Within PBEsol, MgCd<sub>3</sub>Te<sub>3</sub>S (space group Cm) is found to have a computed smallest direct gap of 0.997 eV.

CdZn<sub>4</sub>Te<sub>5</sub> (space group R3m) was studied in vdW-DF-cx, where its computed smallest direct gap equals 0.853 eV.

Within TPSSh, Cs2NaInCl6 (space group Fm-3m) is found to have a computed smallest direct gap of 4.233 eV. Experimentally, it has an optical gap of 4.9 eV (powder, UV-vis absorption).

Within r²SCAN, Sc<sub>2</sub>SSe<sub>2</sub> (space group Immm) (+1.5% equibiaxial strain in (001)) is found to have a computed smallest direct gap of 1.490 eV.

Sn2GeSi7 (space group Imm2) was studied in MS2, where its computed smallest direct gap equals 0.486 eV.

NaLiSc<sub>2</sub>Se<sub>4</sub> (space group I-4) was studied in HSE06, where its computed smallest direct gap equals 3.673 eV.

Ga<sub>2</sub>AlSb<sub>3</sub> (space group Pmm2) was studied in HSE06, where its computed smallest direct gap equals 1.102 eV.

Within HSE06, Ba<sub>4</sub>SSe<sub>3</sub> (space group Cmmm) (+1.2% equibiaxial strain in (100)) is found to have a computed smallest direct gap of 2.883 eV.

Within HSE06, zinc-blende InN (-1.5% equibiaxial strain in (110)) is found to have a computed smallest direct gap of 0.555 eV, an energy relative to the unstrained cell of 6.518 meV/atom and a mean in-plane stress, positive in tension of -4.301 GPa. As measured, unstrained InN (zincblende, F-43m) has a band gap of 0.61 eV (direct).

Within MN12-SX, Ca<sub>2</sub>LaNbO<sub>6</sub> (space group I4/m) is found to have a computed smallest direct gap of 4.863 eV.

Within HSEsol, CsNaPdH<sub>2</sub> (space group R3m) is found to have a computed smallest direct gap of 2.490 eV.

Al<sub>4</sub>As<sub>3</sub>Sb (space group P3m1) was studied in SG4, where its computed smallest direct gap equals 0.498 eV.

Within DD-r²SCANH+SOC, InAlS<sub>3</sub> (space group Cmc2<sub>1</sub>) is found to have a computed smallest direct gap of 3.719 eV.

Within HSEsol, Ca6STeSe4 (space group C2/m) is found to have a computed smallest direct gap of 3.389 eV.

Within HSEsol, Sr<sub>2</sub>SnTe<sub>3</sub> (space group Immm) is found to have a computed smallest direct gap of 1.593 eV.

CsKScBiTe4 (space group P2/m) was studied in LDA, where its computed smallest direct gap equals 1.343 eV.

chalcopyrite CuGaSe<sub>2</sub> was studied in WC (remark: doubtful: the gap is so narrow that the bands may be crossed or inverted), where its computed smallest direct gap equals 0.092 eV. As measured, it has a band gap of 1.67 eV (chalcopyrite).

Within PBEsol, Mg3ZnGe2O8 (space group R-3m) is found to have a computed smallest direct gap of 2.347 eV.

MgPbC<sub>4</sub>N<sub>4</sub>S<sub>4</sub> (space group I-4) (using the MgHgC<sub>4</sub>N<sub>4</sub>S<sub>4</sub> cell parameters) was studied in GW (G₀W₀@HSE06), where its computed smallest direct gap equals 4.482 eV.

Within r²SCAN+D3(BJ)-ATM, MgHg<sub>3</sub>ZnTe<sub>5</sub> (space group R3m) (P = 3 GPa) is found to have a computed smallest direct gap of 0.386 eV.

Within WC, Sr2AlNbO6 (space group I4/m) is found to have a computed smallest direct gap of 3.095 eV.

famatinite Cu<sub>3</sub>SbS<sub>4</sub> (under uniaxial strain of +2% in the [100] direction) was studied in HSE06 (remark: doubtful), where its computed smallest direct gap equals 0.792 eV. In experiments on unstrained Cu3SbS4 (famatinite, I-42m), the band gap is 0.74 eV (298 K).

ZnTe (space group P6<sub>4</sub>22) ([0001], [1-100] shear strain component = +6.75%) was studied in r²SCANh, where its computed smallest direct gap equals 1.522 eV, its energy relative to the unstrained cell equals 11.98 meV/atom and its shear stress equals 2.206 GPa. Measurements on unstrained ZnTe (F-43m) find a band gap of 2.39 eV (2 K).

Within HSE06, Mg<sub>2</sub>ZrTiO<sub>6</sub> (space group C2/m) is found to have a computed smallest direct gap of 3.908 eV.